C2H4N2S2 (P21/c, no. 14)
functional: rVV10
remark: without LO-TO splitting
top optical phonon: 3108 cm⁻¹

Mo5V3 (Cmmm)
functional: r2SCAN meta-GGA
volume: 14.7 Å³ per atom

Ba4ZnAg2Al (Pmm2, no. 25), Pmm2 configuration, 0% heteroatomic pairs
functional: MACE-MPA-0 (machine-learned potential)
energy relative to the Pmm2 order with 50% unlike pairs: -3.620 meV/atom

MgAlInSiO6 (R3, no. 146)
functional: mBJ
mean electron mass: 0.43 electron masses

CdSr2MoO5 (Immm)
functional: r2SCAN meta-GGA
calculated smallest direct gap: 0.907 eV

RbVBr3 (P63/mmc), -1.5% uniaxial strain along [1-100]
functional: MACE-MPA-0 (machine-learned potential)
volume: 32.5 Å³ per atom
measured: unstrained RbVBr3 (P63/mmc): volume 29.85 Å³/atom (diffraction)

Ca8Pd (Fm-3m)
functional: DFT (PBEsol)
energy of formation: -0.16 eV per atom

In2Ge2O7 (Fd-3m), +2.4% uniaxial strain along [110]
functional: r2SCAN meta-GGA
energy relative to the unstrained cell: 3.824 meV/atom
uniaxial stress, positive in tension: 5.017 GPa